Calculated properties

- Na2AgAs in #62: r2SCAN+rVV10 computed bandgap energy 1.12 eV
- Ca6ZnMnZr8O24 in R3: r2SCAN elastic shear modulus 48 GPa, tensile modulus 129 GPa
- (110)-oriented Ta3WNi2 surface in #42, spin-unpolarized: r2SCAN γ_surf 3.03 J/m2
- Hf2Au2N in P-3m1: r2SCAN elastic shear modulus 54 GPa, tensile modulus 145 GPa
- Ni8Co3Mn3O16 in #12: r2SCAN+U magnetic moment per atom 0.40 μ_B/atom
- spinel cobalt(II,III) oxide: HSE06 magnetic moment per atom 0.00 μ_B/atom
- Pa3GeSe2 in #71: r2SCAN+D4 formation energy per atom -1.11 eV atom⁻¹
- SrCuSi in P213: r2SCAN ρ_calc 4.49 g/cm³, ΔE vs. competing phases 46 meV atom⁻¹, crystal binding energy relative to isolated atoms 3.82 eV atom⁻¹, total DOS at the Fermi energy 0.36 per eV per atom
- Sc37Si30S7 in #71: r2SCAN elastic shear modulus 71 GPa, tensile modulus 174 GPa
- Cu6AgAu5 in C2/m: r2SCAN incompressibility 152 GPa
- Y2HfTa2Ge4 in #14: r2SCAN computed bandgap energy 0.00 eV
- arsenic triselenide in #18: r2SCAN+D4 elastic shear modulus 8 GPa, tensile modulus 20 GPa [experimental value: As2Se3 (amorphous): shear modulus 6.87 GPa (glass, listed for glass transition range), Young's modulus 18.5 GPa]
- Nd2CuGa3 in #44: PBEsol formation energy per atom -0.57 eV atom⁻¹
- barium pyroarsenate in #15: r2SCAN ε∞ (r2SCAN) 3.03
- (310)-oriented ordered Mg0.8Cd0.2S surface in #87, atoms: as cut, against: water: HSE06, as a correction to r2SCAN+rVV10 ionisation potential at the HSE06 level 5.19 eV, E_vac − EC (HSE06) 2.10 eV
- fluorite-type tin dioxide: HSE06 cell volume per atom 10.7 Å³ per atom [experimental value: SnO2 (P42/mnm): volume 11.92 Å³/atom (diffraction)]